First-principles data

tetragonal BaSrZr$_2$O$_6$ [P4/mmm], -0.75% biaxial strain in the (001) plane
functional: PBE
strain energy E$_s$: 1.979 meV per atom
mean in-plane stress σ$_∥$ (positive = tensile): -2.650 GPa

MgGeN2 [P3m1]
functional: GW (G0W0 from PBE)
computed bandgap energy: 1.2 eV
experiment: MgGeN2 (Pna21): band gap = 4.28 eV (film, optical transmittance)